{"compound": "cubic K2GeF6(110) surface", "system": "8.7 Å thick film", "method": "WC", "remark": "doubtful: it includes the strain energy of another functional's geometry", "surface energy [J m⁻²]": 0.20}
{"compound": "Ba2Mg4InGa3", "space_group": "No. 115", "system": "Tl replacing In (Tl_In), substitution level 1/4", "method": "DFT-r2SCAN", "lattice parameter a [Å]": 4.797, "c [Å]": 11.72, "doped-site bond distance d_avg, averaged over the 4 nearest neighbours [Å]": 2.882, "relative change in volume per atom [%]": 0.077}
{"compound": "HfSn2Pt2S10", "space_group": "P3m1", "system": "Sb substituting for Sn (site 1 of 2), 1 in 6", "method": "GAM", "remark": "doubtful: it includes the strain energy of another functional's geometry", "substitution energy [eV]": 1.01}
{"compound": "LuSbI6", "space_group": "C2", "system": "sheet, 1 layer", "method": "r²SCAN+D3(BJ)", "cleavage energy [J m⁻²]": 0.17}
{"compound": "Al5P3AsSb", "space_group": "R3m", "system": "(11-20) surface, 6.0 Å film", "method": "DFT-r2SCAN", "surface energy [J m⁻²]": 0.87}
{"compound": "CaZn2Al2", "space_group": "No. 139", "method": "r²SCAN+D4", "DOS near EF (about ±0.2 eV) [states/eV per atom]": 0.329}
{"compound": "ScRhCoSi2", "space_group": "I-4m2", "system": "(100) surface, 7.7 Å film", "method": "DFT-PBEsol", "surface energy [J m⁻²]": 2.32}
{"compound": "BaB2GeO6", "space_group": "R-3", "method": "DFT-HSE06", "computed largest eigenvalue gap in the neighborhood of the Fermi level [eV]": 6.138, "computed energy separation between the highest filled and lowest empty states [eV]": 6.138}
{"compound": "LiLuS2", "space_group": "R-3m", "method": "PET-MAD-S 1.6 (machine-learned potential)", "cell volume per atom [Å3/atom]": 19.3}
{"compound": "Zr2N2Se(10-11) surface", "space_group": "No. 194", "system": "6.1 Å thick film", "method": "DFT-HSE06", "avg. NN distance rNN [Å]": 2.133, "vertical distance between the film's topmost and bottommost nuclei [Å]": 5.349, "minimum interatomic distance [Å]": 1.870}
{"compound": "W2Mo2Ir3Pt", "space_group": "No. 25", "system": "neutral vacancy on the Ir sublattice (V_Ir) (site 3 of 3), relative to the pure elements, supercell of 32 atoms", "method": "DFT-r2SCAN", "formation enthalpy [eV]": 3.65}
{"compound": "PtAu", "space_group": "No. 129", "system": "neutral interstitial N (N_i), 36-atom simulation cell", "method": "r²SCAN+rVV10", "DOS near EF (about ±0.4 eV) [states/eV per atom]": 0.667}
{"compound": "Hf6In2N", "space_group": "No. 225", "method": "HLE17", "DOS near EF (about ±0.4 eV) [states/eV per atom]": 0.869}
{"compound": "Hf2TiSe6", "system": "two-dimensional (2D) nanosheet", "method": "DFT-PBEsol", "ionization potential [eV]": 5.56}
{"compound": "ZrS(100) surface", "space_group": "No. 129", "system": "16.1 Å thick film", "method": "DFT-r2SCAN", "surface energy [J m⁻²]": 1.26}
{"compound": "Zr2CoPt", "space_group": "No. 26", "method": "DFT-PBEsol", "incompressibility [GPa]": 166}
{"compound": "barite-type KBF4", "method": "DFT-HSE06", "lattice parameter a [Å]": 8.728, "unit-cell parameter b [Å]": 5.541, "c [Å]": 7.100, "mass density [g/cm^3]": 2.435, "avg. NN distance rNN [Å]": 1.624, "minimum interatomic distance [Å]": 1.388, "measured": "a = 8.674, b = 5.496, c = 7.032 Å (diffraction, on the paper's own axes), density = 2.498 g/cm³ (orthorhombic)"}
{"compound": "SrCa2Al(110) surface", "space_group": "No. 123", "system": "8.0 Å thick film", "method": "vdW-DF3-opt2", "work function Φ [eV]": 3.07}
{"compound": "monoclinic ZnWO4", "system": "S replacing O (S_O) (2-fold site), substitution level 1/16", "method": "CAM-B3LYP", "remark": "doubtful: it relaxed to a cell whose proportions differ from the given one's by over 8%", "computed largest eigenvalue gap in the neighborhood of the Fermi level [eV]": 6.960, "computed energy separation between the highest filled and lowest empty states [eV]": 6.960}
{"compound": "tetragonal Ba2 Cu1 O4 Zn1", "space_group": "P4/mmm", "system": "boron-on-zinc substitution, 1/4 substitution", "method": "DFT-HSE06", "DOS near EF (about ±0.4 eV) [states/eV per atom]": 0.066}
{"compound": "Co2N", "space_group": "Pnnm", "system": "(100) surface, 8.4 Å film", "method": "DFT-r2SCAN", "remark": "doubtful: the average over energy may be far from the value at the Fermi level itself, and can even change the other way", "DOS near EF (about ±0.2 eV) [states/eV per atom]": 0.881}
{"compound": "Fe3Co2Ni7", "space_group": "No. 5", "method": "SevenNet-0 (machine-learned potential)", "cell volume per atom [Å3/atom]": 11.0}
{"compound": "TaSn2", "space_group": "P3212", "method": "DFT-PBEsol", "DOS near EF (about ±0.4 eV) [states/eV per atom]": 0.428}
{"compound": "ScNi2B2C", "space_group": "I4/mmm", "system": "(100) surface, 8.4 Å film", "method": "DFT (LDA)", "remark": "doubtful: it includes the strain energy of another functional's geometry", "surface energy [J m⁻²]": 2.81}
{"compound": "CaNi2SiAs", "space_group": "No. 107", "system": "neutral vacancy on the Ni sublattice (V_Ni), relative to the pure elements, supercell of 25 atoms", "method": "DFT-PBEsol", "formation enthalpy [eV]": 1.20}
{"compound": "TiMo", "space_group": "No. 59", "system": "neutral vacancy on the Mo sublattice (V_Mo) (8-fold site), supercell size: 32 atoms, chemical potential limit: Ti-rich", "method": "r²SCAN+SOC", "remark": "doubtful: it includes the strain energy of another functional's geometry", "formation enthalpy [eV]": 2.46}
{"compound": "Ti2AlO5", "space_group": "No. 63", "method": "DFT-r2SCAN", "cell volume per atom [Å3/atom]": 10.8}
{"compound": "Sc4N2Se3", "space_group": "No. 12", "method": "DFT-PBEsol", "remark": "doubtful", "hole eff. mass (directional harmonic avg.) [mₑ]": 0.675}
{"compound": "CsRhSe2", "space_group": "No. 160", "system": "neutral vacancy on the Se sublattice (V_Se) (site 1 of 2), 28-atom simulation cell", "method": "WC", "computed largest eigenvalue gap in the neighborhood of the Fermi level [eV]": 0.521, "computed energy separation between the highest filled and lowest empty states [eV]": 0.521}
{"compound": "MnFePtNi", "space_group": "Imm2", "method": "DFT-PBEsol", "DOS near EF (about ±0.4 eV) [states/eV per atom]": 1.298, "largest atomic spin magnetic moment [μB]": 2.712}
{"compound": "MnFe3Al4", "space_group": "P4/mmm", "system": "Co substituting for Fe (site 2 of 2), 1 in 12", "method": "DFT-r2SCAN", "remark": "doubtful: the cells may be in different spin or electronic states, so their differences needn't come from the stated change", "DOS near EF (about ±0.4 eV) [states/eV per atom]": 0.637, "spin polarization P close to the Fermi level [%]": -33.92, "total magnetic moment per cell [μB]": 20.24, "largest atomic spin magnetic moment [μB]": 3.072}
{"compound": "In4N2PAs", "space_group": "P-42m", "system": "S substituting for P, 1 in 4", "method": "SCAN+rVV10", "remark": "doubtful: it includes the strain energy of another functional's geometry", "substitution energy [eV]": -1.24}